Calculations on chalcopyrite CdSnAs$_{2}$ with DFT-PBEsol yield a volume of 28.0 Å3/atom.
Calculations on ordered InTe₀.₂₅Se₀.₂₅S₀.₅ in P3m1, trigonal with PBE+D3(BJ) yield a volume of 29.2 Å3/atom.
With DFT (LDA), we obtain for InBN$_{2}$ in Pmn2$_{1}$ a formation energy from the elements of -0.36 eV atom⁻¹.
Calculations on Pt in Fm$\bar{3}$m with DFT-PBEsol yield an incompressibility of 299 GPa. As measured, it has a bulk modulus of 288.4 GPa (extrapolated to 0 K).